We ran r²SCAN on TiNb4 [I4/m] (at 1.5 GPa) and found that its change in cell volume is -0.921 %. When InGaAl₅P₇ [R3m] (ε_biax = -1% in the (0001) plane) is calculated with revPBE0, the theoretical energy band gap is 2.43 eV. When Hf₂BiSb₃ [Fmm2] is calculated with MACE-MPA-0 (machine-learned potential), the incompressibility is 90 GPa. When magnesium orthosilicate [P3̄m1] (-0.75% uniaxial strain parallel to [11̄00]) is calculated with HSE12s, the energy at which optical absorption first reaches 10 per micrometre is 8.132 eV, the 589 nm reflectivity is 5.188 %, the real part of the complex refractive index at 589 nm is 1.590, the imaginary part of the refractive index at 589 nm is 0.000, the real part of the complex refractive index at 193 nm is 1.722 and the imaginary part of the refractive index at 193 nm is 0.000. Experiment gives unstrained Mg2SiO4 (forsterite) a refractive index of 1.67 (at 589 nm, single value for birefringent crystal). We ran r²SCAN on Cs₂YbBrCl₃ [Cmcm] and found that its electron effective mass m* is 0.40 m0. When CuAgP2N4 [I-4] is calculated with PBEsol, the arithmetic mean of the Voigt and Reuss shear moduli is 84.72 GPa, the aggregate Young's modulus Y (VRH) is 223.6 GPa, the elastic stiffness coefficient c11 is 293.3 GPa, the elastic stiffness coefficient c12 is 144.5 GPa and the elastic stiffness coefficient c13 is 170.5 GPa. When Bi5GeS5 [C2/m] is calculated with PBEsol, the volume per atom is 26.2 Å3/atom. We ran r²SCAN on NbRu₅CoAl₅ [I4̄m2] (at 9 gigapascals) and found that its lattice parameter a is 4.185 Å, its cell length c is 17.72 Å, its density is 8.479 g/cm^3, its mean nearest-neighbour distance is 2.542 Å, its minimum first-shell distance around Al is 2.515 Å and its maximum distance from Al to its first-shell neighbors is 3.033 Å. We ran MVS on WFeNi6 [P4/mmm] and found that its electronic density of states near the Fermi level (within about 0.2 eV) is 0.767 states/eV per atom, its spin polarisation near the Fermi level is 2.63 % and its maximum spin magnetic moment on a single atom is 3.249 μB. When ZnTe [P6422] (-3% biaxial strain in the (10-10) plane) is calculated with QSGW, the theoretical energy band gap is 1.68 eV. When unstrained ZnTe (cubic, F-43m) is measured, the band gap is 2.26 eV (300 K). When SiGe₁₀C₃ [Imm2] is calculated with r²SCAN, the density is 5.230 g/cm^3, the mean nearest-neighbour distance is 2.223 Å, the lattice parameter a is 3.616 Å, the lattice constant b is 3.742 Å, the cell length c is 37.09 Å and the mean bond length between the Si site and its 4 nearest neighbours is 2.336 Å. When a sheet of Ge₂Bi₂Se₅ (biaxial in-plane strain ε = +1%) is calculated with TPSS, the direction-averaged hole mass mh (harmonic mean) is 0.938 m0, the E_strain is 1.402 meV/atom and the mean in-plane stress (σxx + σyy)/2 (negative in compression) is 1.363 N/m. We ran r²SCAN on SrZrSb [I4/mmm] (ε_biax = +2.4% in the (001) plane) and found that its volume per atom is 30.6 Å3/atom. We ran LAK on MoSi2 [Pnma] and found that its 589 nm reflectivity is 43.10 %, its real part of the complex refractive index at 589 nm is 4.646, its imaginary part of the refractive index at 589 nm is 0.885, its real part of the complex refractive index at 193 nm is 2.935 and its imaginary part of the refractive index at 193 nm is 3.471. In experiments on MoSi2 (C11b, I4/mmm), the refractive index is 5.212 (single crystal, at 1239.8 nm, along c, ellipsometry). We ran PBEsol on Rh₄NiCu [P3m1] (-2.4% strain along [0001], no Poisson relaxation) and found that its mean nearest-neighbour distance is 2.548 Å, its minimum first-shell distance around Ni is 2.502 Å and its maximum distance from Ni to its first-shell neighbors is 2.651 Å. When ZrPt₇ [I4/mmm] is calculated with EAM (force field), the arithmetic mean of the Voigt and Reuss shear moduli is 27.84 GPa, the aggregate Young's modulus Y (VRH) is 79.68 GPa, the elastic stiffness coefficient c11 is 220.0 GPa, the elastic stiffness coefficient c12 is 185.5 GPa, the elastic stiffness coefficient c13 is 177.7 GPa and the elastic stiffness coefficient c33 is 214.3 GPa. When HCoOCl [P6₃mc] (parallel spin alignment) is calculated with AM05, the maximum spin magnetic moment on a single atom is 2.477 μB. We ran MS1 on D019 WCo₃ (ε_biax = +1.6% in the (101̄0) plane) and found that its magnetic moment per atom is 0.49 μB per atom. When CH₃Cl₃Sn [Pnma] is calculated with MACE-MPA-0+D3(BJ) (machine-learned potential), the volume per atom is 20.9 Å3/atom. In experiments on it, the volume is 20.38 Å³/atom (293 K, diffraction). We ran LDA on xenon [Im3̄m] and found that its electron effective mass m* is 0.34 m0. We ran HSE06+D3 on carbon dioxide phase III and found that its theoretical energy band gap is 8.34 eV. We ran MACE-MPA-0 (machine-learned potential) on Au₅Cu₃ [P4/mmm] and found that its arithmetic mean of the Voigt and Reuss shear moduli is 28.02 GPa, its aggregate Young's modulus Y (VRH) is 78.48 GPa, its elastic stiffness coefficient c11 is 166.1 GPa, its elastic stiffness coefficient c12 is 107.5 GPa, its elastic stiffness coefficient c13 is 123.5 GPa and its elastic stiffness coefficient c33 is 141.8 GPa. When CrTe2 [Pnnm] (+0.5% biaxial strain in the (001) plane) is calculated with r²SCAN (remark: not the ground state), the volume per atom is 25.7 Å3/atom. When InSiS₃ [P3̄1m] (+3% uniaxial strain parallel to [11̄00]) is calculated with HSE06+D3, the average Poisson strain is -0.697 %. When C₁₁H₂₀N₂O₃ [P1] is calculated with HSE06+BSE, the lowest direct exciton binding energy is 3.388 eV, the first bright exciton energy EX is 4.875 eV and the refractive index at 589 nm including excitonic effects is 1.685. We ran rVV10 on C₅H₁₁NO₂ [P2₁/c] (at 4 gigapascals) (remark: without LO-TO splitting) and found that its maximum zone-center phonon frequency (no LO-TO splitting) is 3430 cm^-1. When CaSn2S3 [P-3m1] (at 1.5 GPa) is calculated with PBEsol, the energy at which optical absorption first reaches 10 per micrometre is 1.744 eV, the 589 nm reflectivity is 42.07 %, the real part of the complex refractive index at 589 nm is 4.521, the imaginary part of the refractive index at 589 nm is 0.857, the real part of the complex refractive index at 193 nm is 1.082 and the imaginary part of the refractive index at 193 nm is 1.979. When ZnNi₅ [Cmmm] is calculated with PBEsol (remark: without LO-TO splitting), the maximum zone-center phonon frequency (no LO-TO splitting) is 294 cm^-1. When Nb5Pd2 [I4/mmm] is calculated with HSE06, the ΔEf is -0.25 eV/atom. We ran r²SCAN on Ga₅AlN₄As₂ [Cm] and found that its density is 5.601 g/cm^3, its mean nearest-neighbour distance is 2.032 Å, its lattice parameter a is 14.65 Å, its lattice constant b is 3.433 Å, its cell length c is 7.031 Å and its β (conventional cell) is 102.9 deg. When V6CrOsRu4 [Immm] is calculated with PET-OMat-S (machine-learned potential), the volume per atom is 13.4 Å3/atom. We ran EAM (force field) on TiTa2Mo6 [P-31m] and found that its wavenumber of the lowest-lying optical phonon at the Brillouin zone centre (negative if imaginary) is 87.97 cm^-1.